BiTlRbCs (Imm2, orthorhombic); HISS; calculated VBM–CBM gap: 0.2 eV
Zn₂Ni₉Ti (P4/mmm, tetragonal), neutral missing Zn atom, simulation box of 48 atoms; PBEsol (remark: doubtful); total spin moment per cell: 10.65 μB
NbOBrI₂ (C2, monoclinic), neutral missing O atom, simulation box of 30 atoms; HSE06+D3(BJ); calculated max. energy gap near EF: 0.793 eV; calculated highest occupied to lowest unoccupied eigenvalue gap: 0.583 eV; total spin moment per cell: 2 μB
Mg3RhAg2 (P4/mmm), (110) surface, 11.2 Å film; MS1; mean density of states in a window of roughly ±0.2 eV centred on EF: 0.362 states/eV per atom
CuTl₂AsO₄ (P2₁, monoclinic); HSE06; calculated max. energy gap near EF: 3.168 eV; calculated highest occupied to lowest unoccupied eigenvalue gap: 3.168 eV
BiTeSe₄ (P1̄, triclinic); HSE06+D3(BJ) (remark: doubtful: it includes the strain energy of another functional's geometry); formation energy per atom: 0.0 eV atom⁻¹
CuSc₂Mg₂ (I4/mmm, tetragonal); HSE06; mean density of states in a window of roughly ±0.2 eV centred on EF: 0.402 states/eV per atom
Be₂SrN₂(100) slab (I4/mcm, tetragonal), 11.2 Å thin film; HSE06; surface energy γ: 2.2 J/m^2
silver tetraiodomercurate(II) (I4̄2m, tetragonal), (101) facet, 5.7 Å thin film; HSE06; calculated smallest direct gap: 3.010 eV; vs lab value: Ag2HgI4 (I-4): band gap = 2.45 eV (nanostructure, diffuse reflectance)
CsNiC2N2Br (I4/mmm); r2SCAN; length of lattice vector a: 7.129 Å; lattice constant c: 11.50 Å; density: 3.675 g/cm^3; average distance from each atom to its closest neighbor: 1.828 Å; average distance between Ni and its 4 nearest neighbours: 1.937 Å
SrCo2GeP (I4mm), (100) surface, 3.8 Å film; HSE06; mean density of states in a window of roughly ±0.2 eV centred on EF: 0.431 states/eV per atom
FeRbO₆I(112̄0) slab (P312, trigonal), 5.0 Å thin film; r2SCAN; surface energy γ: 0.6 J/m^2
PdNiY₂As₂ (Pmc2₁, orthorhombic); PBEsol; mean density of states in a window of roughly ±0.4 eV centred on EF: 0.392 states/eV per atom
rubidium calcium trifluoride (P4/mbm, tetragonal); PET-MAD-S 1.6 (machine-learned potential) (remark: without LO-TO splitting); highest phonon wavenumber at q = 0 (without LO–TO splitting): 447 cm-1
Al₇AuSr₂ (P4mm, tetragonal), substitutional Ga on the Al site (site 1 of 5), 1-in-28 replacement; r2SCAN+rVV10; mean density of states in a window of roughly ±0.4 eV centred on EF: 0.275 states/eV per atom
CrCuBaTeS₂ (P2₁/m, monoclinic); PBEsol; net spin moment: 0.5 μB/atom
Sn₄Cu (Ccce, orthorhombic); WC; mean density of states in a window of roughly ±0.4 eV centred on EF: 0.443 states/eV per atom
Cu₂NiCo (R3m, rhombohedral); PET-OMat-S (machine-learned potential) (remark: without LO-TO splitting); highest phonon wavenumber at q = 0 (without LO–TO splitting): 283 cm-1
Rh₂MoZr₃ (P3̄m1, trigonal); vdW-DF-cx; mean density of states in a window of roughly ±0.4 eV centred on EF: 0.604 states/eV per atom
MgZr2Ti (P4/mmm), neutral Ti interstitial, 36-atom cell; SOGGA; mean density of states in a window of roughly ±0.4 eV centred on EF: 0.970 states/eV per atom
AlSeAt (C2/m, monoclinic), neutral Al-on-Se antisite defect, simulation box of 36 atoms; rVV10; mean outward NN displacement Δr around the defect: -0.023 Å; displacement d_max of the most displaced host atom: 0.294 Å
Cs2CaCdI6 (P-3m1), (10-10) surface, 21.4 Å film; PBEsol+D3(BJ) (remark: doubtful: it includes the strain energy of another functional's geometry); surface energy γ: 0.2 J/m^2
GaAg₂Ca(100) slab (Pnma, orthorhombic), 11.6 Å thin film; r2SCAN+rVV10; vacuum work function: 2.9 eV
Ti7Nb3 (C2/m), (010) surface, 9.2 Å film; HSE06 (remark: doubtful: it includes the strain energy of another functional's geometry); surface energy γ: 2.1 J/m^2